DFT results

According to PBE+D3, a (010)-cut slab of AlGaInAs3 (about 10 Å thick ({100} on the underlying tetragonal axes)) has a computed smallest direct gap of 0.940 eV. At the DFT-PBE level, tetragonal gamma-lithium aluminium oxide(001) (9.4 Å film) shows a computed band gap of 3.8 eV. According to DFT-PBEsol, Ag3Br2I [I4/mmm] has an elastic constant C13 of 37.10 GPa, an elastic constant C33 of 83.04 GPa and an elastic constant C44 of 8.15 GPa. According to DFT-PBE, half-Heusler CoTaSb(110) (8.4 Å film) has an electron affinity of 4.5 eV. At the DFT-PBEsol level, copper monoxide(101) [P42/mmc, no. 131] (5.0 Å film) shows a mean distance to the nearest neighbour of 1.837 Å, a distance between the film's outermost nuclei of 3.485 Å and a shortest distance between two atoms of 1.812 Å. According to DFT (LDA), orthorhombic silver indium disulfide(100) (10.5 Å film) has an ionization potential of 5.9 eV. According to DFT (LDA), gallium monoselenide [P-6m2, no. 187] (remark: doubtful: it includes the strain energy of another functional's geometry) has a formation energy of -0.6 eV/atom. In experiments on it, the formation enthalpy is -159 kJ/mol (298 K). According to AM05, the (010) surface of PbSi2Ge3 [Imm2] (6.1 Å film) has a density of states within about 0.2 eV of the Fermi level of 0.276 states/eV per atom. At the DFT-PBEsol level, Al3B2P2As3(11-20) [R3m, no. 160] (3.7 Å film) shows a computed smallest direct gap of 1.592 eV. According to PBE+D3(BJ), a neutral selenium-on-tellurium antisite (SeTe) (site 1 of 2) in Ga3InTeSe3 [P1, no. 1] (32-atom cell, from the pure elements) has a formation energy of -0.5 eV. According to GLLB-SC, AlGa2PAs2 [Imm2, no. 44] has a computed band gap of 1.9 eV. According to PBE+D3(BJ), a 2D form of diantimony trisulfide [R-3m, no. 166] (3 layers) has an ionization potential of 5.5 eV. At the RPBE level, corundum-type In2O3 [R-3c] (remark: doubtful: it includes the strain energy of another functional's geometry) shows a formation energy of -1.4 eV/atom. When it is measured, the formation enthalpy is -925.92 kJ/mol (α, 298 K). At the DFT (LDA) level, SnHfO4(100) [Cmmm, no. 65] (13.5 Å film) shows an electron affinity of 6.4 eV. At the HSEsol level, a sheet of MoWS4 shows an ionization potential of 6.3 eV. According to DFT-PBE, an aluminum dopant on a tin site (AlSn) in SnMg2SiN4 [C2, no. 5] (1 in 4) has a lattice constant a of 10.06 Å, a lattice constant b of 4.716 Å, a lattice constant c of 9.323 Å, a mean distance from the doped site to its 4 nearest neighbours of 1.915 Å and a change in volume per atom of -1.997 %. At the PET-OMat-S (machine-learned potential) level, a neutral Zr vacancy in ZrNbN2 [P3m1] (36-atom cell, from the pure elements) shows a formation energy of 2.0 eV. At the DFT-PBE level, a neutral Al interstitial in ScAlN2 [P3m1] (48-atom cell) shows a largest shift of a host atom of 1.089 Å. According to DFT-PBEsol, Ga2AlP2As [Imm2, no. 44] has a lattice constant a of 3.901 Å, a lattice constant b of 11.71 Å, a lattice constant c of 5.521 Å, a density of 3.994 g/cm³, a mean distance to the nearest neighbour of 2.372 Å and a mean distance from Al to its 4 nearest neighbours of 2.400 Å. At the HSE06@PBE level, alpha-quartz silicon(IV) oxide shows a computed band gap of 7.5 eV. In the lab, it shows a band gap of 9.0 eV (quartz, approximate). At the DFT-PBEsol level, a neutral As vacancy (next to 3 Ga and 1 In) in In3Ga2PAs4 [Cm] (30-atom cell, from the pure elements) shows a formation energy of 2.9 eV. At the RPBE level, TaTiC2 [P4/mmm, no. 123] shows a density of states within about 0.4 eV of the Fermi level of 0.269 states/eV per atom. At the DFT-PBEsol level, CuYAsP [P4/nmm, no. 129] shows a density of states within about 0.4 eV of the Fermi level of 0.197 states/eV per atom. According to revPBE, GaAl2In3P3As3(010) [Cm, no. 8] (18.4 Å film) has an electron affinity of 3.9 eV. At the AM05 level, ZnTl2I3Cl [P21, no. 4] shows a volume of 36 Å³/atom. At the DFT-r2SCAN level, NaNCO [Cm] shows a hole mass (harmonic mean over directions) of 2.469 m_e. At the HSE03 level, a nitrogen dopant on an oxygen site (NO) (site 1 of 2) in titanium(IV) oxide [Imma, no. 74] (under +3% of biaxial strain in the (100) plane, 5% N) (remark: doubtful) shows a computed widest gap near the Fermi level of 1.994 eV. Measurements on undoped TiO2 (phase not stated) find a band gap of 3.0 eV (298 K). At the DFT-PBEsol level, a (100)-oriented surface of anhydrite (anhydrous calcium sulfate) (10.5 Å film) shows an ionization potential of 7.5 eV. At the PBE+D3(BJ) level, a 2D form of Hf3Se5Te [R3, no. 146] (1 layer) shows a computed band gap of 0.3 eV. At the DFT-PBEsol level, a (100)-cut slab of AlIn2N3 (about 10 Å thick (on the ordered crystal's own axes), with Sc for the outermost In) shows an ionization potential of 3.5 eV. At the SevenNet-0 (machine-learned potential) level, ordered Hf0.25Zr0.75O2 [P1, no. 1] shows a formation energy of -3.4 eV/atom. According to DFT-r2SCAN, Ga2In4P3Sb3 [Cm, no. 8] (remark: doubtful: the gap is so narrow that the bands may be crossed or inverted) has a computed band gap of 0.1 eV.